DFT results

orthorhombic MnSeO<sub>3</sub> (manganese selenite) in Pnma, No. 62, (100) slab, film thickness 12.0 Å; LDA (remark: not the ground state); ionization energy 5.50 eV
HfTiO4 in P21, (001) surface, 10.2 Å film; PBE; ionization energy 3.93 eV
monoclinic ordered Sn<sub>0.5</sub>Ge<sub>0.5</sub>Se<sub>2</sub> in P2/m, No. 10, free-standing 2D crystal, 2-layer; r2SCAN+D3(BJ); ionization energy 5.99 eV
rhombohedral BiSb (bismuth antimonide) in R3m, No. 160, (11-20) slab, film thickness 8.9 Å; HSEsol; ionization energy 4.60 eV
cubic potassium hexafluorosilicate in Fm-3m, No. 225, (110) slab, film thickness 11.4 Å; r²SCAN; ionization energy 8.75 eV
LaScTe3 in P3m1, sheet, 2 layers; PBE+D3(BJ) (remark: doubtful); ionization energy 4.17 eV
trigonal PbTiCl<sub>3</sub>I<sub>3</sub> in P3, No. 143, free-standing 2D crystal, 2-layer; PBE+D3(BJ) (remark: doubtful); ionization energy 6.30 eV
orthorhombic Zn<sub>2</sub>SnO<sub>4</sub> (zinc orthostannate) in Pbam, No. 55, (010) slab, film thickness 9.7 Å; PBE; ionization energy 6.18 eV; vs lab value: Zn2SnO4 (Fd-3m): ionisation energy = 7.94 eV
rhombohedral SnBiSbTe<sub>4</sub> in R3m, No. 160, free-standing 2D crystal, thickness 1 layer; r2SCAN+rVV10 (remark: doubtful); ionization energy 5.21 eV
rock-salt magnesium sulfide in Fm-3m, No. 225, (001) slab, film thickness 15.5 Å; PBE; ionization energy 5.50 eV
trigonal ordered In<sub>0.5</sub>Al<sub>0.5</sub>N in P3m1, No. 156, (11-20) slab, film thickness 10.0 Å; PBE; ionization energy 5.29 eV
YScInN<sub>3</sub>, thin film exposing the (010) face, about 7 Å thick, orientation given in the ordered crystal's axes, with aluminum in place of the outermost yttrium; PBE; ionization energy 4.67 eV
GeBiScTe<sub>4</sub>, neutral tellurium vacancy (V<sub>Te</sub>) (next to 3 Ge and 3 Sc) in a sheet, supercell of 28 atoms; PBEsol (remark: doubtful); ionization energy 5.30 eV
NaCl-type tin selenide, (110) slab, film thickness 8.4 Å; SCAN; ionization energy 4.69 eV; vs lab value: SnSe (orthorhombic (GeS-type, Pnma)): ionisation energy = 4.92 eV ((100) face, XPS secondary cut-off)
rhombohedral ZnGeBr<sub>6</sub> in R3, No. 146, free-standing 2D crystal, 3-layer; PBE+D3(BJ) (remark: doubtful); ionization energy 6.90 eV
monoclinic YNbO<sub>4</sub> (yttrium niobate) in P2<sub>1</sub>, No. 4, (100) slab, film thickness 5.1 Å; HSE03; ionization energy 7.68 eV
monoclinic ordered Hf<sub>0.5</sub>Zr<sub>0.5</sub>S<sub>2</sub> in P2<sub>1</sub>/m, No. 11, free-standing 2D crystal, 2-layer; vdW-DF; ionization energy 6.37 eV
Cs2YAgF6 in Fm-3m, (110) surface, 13.3 Å film; rev-vdW-DF2; ionization energy 5.89 eV
A-type gadolinium oxide, (0001) slab, film thickness 5.8 Å; PBEsol; ionization energy 5.86 eV
Ta2O5 in Pmmn, (010) surface, 13.1 Å film; PBE; ionization energy 5.60 eV
tetragonal InGa<sub>2</sub>Sb<sub>3</sub> in I-4m2, No. 119, (100) slab, film thickness 8.9 Å; r²SCAN; ionization energy 4.70 eV
rock-salt scandium nitride, (001) slab, film thickness 11.3 Å; LAK; ionization energy 3.83 eV
orthorhombic ordered Ga<sub>0.2</sub>Al<sub>0.8</sub>Sb in Imm2, No. 44, (100) slab, film thickness 8.7 Å; PBEsol; ionization energy 4.83 eV
ZB gallium arsenide, (110) slab, film thickness 4.0 Å; PBEsol; ionization energy 5.26 eV; vs lab value: ionisation energy = 5.4 eV (single crystal, (110) face, cleaved surface, photoelectric yield spectra)
W2Se3S in Cm, sheet, 2 layers; PBE+D3(BJ) (remark: doubtful); ionization energy 5.28 eV
Bi4S3Se3 in C2/m, sheet, 2 layers; PBE+D3(BJ); ionization energy 5.70 eV
chalcopyrite copper gallium diselenide in I-42d, No. 122, (110) slab, film thickness 4.0 Å; PBE+D3(BJ); ionization energy 5.55 eV
anticotunnite rubidium sulfide, (010) slab, film thickness 5.0 Å; PBE+D3; ionization energy 1.81 eV
monoclinic In<sub>2</sub>AlP<sub>2</sub>As in Cm, No. 8, (010) slab, film thickness 10.3 Å; PBE0@PBE; ionization energy 5.99 eV
quartz (silica) in P3<sub>1</sub>21, No. 152, (0001) slab, film thickness 10.9 Å; PBE; ionization energy 8.09 eV; vs lab value: SiO2 (amorphous): ionisation energy = 9.4 eV
Sn2GeSi3P6, sheet; PBE+D3(BJ) (remark: doubtful); ionization energy 5.59 eV
Cu2SnS3 in Cc, (010) surface, 17.1 Å film; SCAN; ionization energy 5.11 eV; vs lab value: Cu2SnS3 (Cc): ionisation energy = 5.18 eV (powder, photoemission yield spectroscopy)